Calculations on a 2D sheet of zirconium(IV) sulfide with GGA-PBEsol yield an EA of 5.3 eV.

Calculations on Cu3SbS3 [R3c, No. 161] with LDA (remark: doubtful: it includes the strain energy of another functional's geometry) yield a formation energy of -0.3 eV/atom. When Cu3SbS3 (phase not stated) is measured, the formation enthalpy is -189.3 kJ/mol (298 K, EMF).

With Stillinger-Weber (force field), we obtain for Cd3SSe2 [Cc, No. 9] a volume per atom of 27 Å³ per atom.

With rev-vdW-DF2, we obtain for hexagonal tungstic oxide [P6/mmm, No. 191] a volume per atom of 15 Å³ per atom. Experiment gives WO3 (P6/mmm) a volume of 14.99 Å³/atom (diffraction).

With AM05, we obtain for cubic lead zirconium oxide a CBM effective mass of 0.27 m0.

Calculations on Nb2Ti2CN3 [Cmmm, No. 65] (-0.75% [001] uniaxial strain) with GGA-PBEsol yield a longest N–neighbour distance in the first coordination sphere of 2.230 Å and a mean ε_trans of 0.223 %.

With GGA-PBEsol, we obtain for β-magnesium silicide a G_VRH of 46.24 GPa, a Young's modulus E in the Hill approximation of 108.9 GPa, a single-crystal elastic constant C11 of 118.9 GPa, a single-crystal elastic constant C12 of 24.90 GPa, a single-crystal elastic constant C44 of 45.75 GPa and a ν_H of 0.177. Experimentally, Mg2Si (Fm-3m) has a shear modulus of 47.6 GPa (single crystal, isotropic average of measured single-crystal elastic constants), a Young's modulus of 120 GPa (antifluorite), a C11 of 121 GPa (single crystal, 298 K, adiabatic), a C12 of 22 GPa, a C44 of 46.4 GPa and a Poisson's ratio of 0.18.

Calculations on SrSbSe2F [P4/nmm] (-1.2% biaxial strain in the (001) plane) with r²SCAN+D3(BJ) yield a volume per atom of 23 Å³ per atom.

Calculations on Mg3Cu2O4Cl2 [I4/mmm, No. 139] (external pressure of 6 GPa) with LDA yield a DOS within ~0.4 eV of E_F of 0.144 states/eV per atom.

With MACE-MPA-0 (machine-learned potential), we obtain for PdCd2Al [Pm, No. 6] a bulk modulus K of 56 GPa.

With PBE+D4, we obtain for YbC6 [P63/mmc, No. 194] (biaxially strained by -1.5% in the (0001) plane) a volume per atom of 10 Å³ per atom.

With optB88-vdW, we obtain for alpha-CsCl [Pm-3m] (remark: doubtful) a directional harmonic mean hole mass ⟨1/m_h*⟩⁻¹ of 1.382 m0.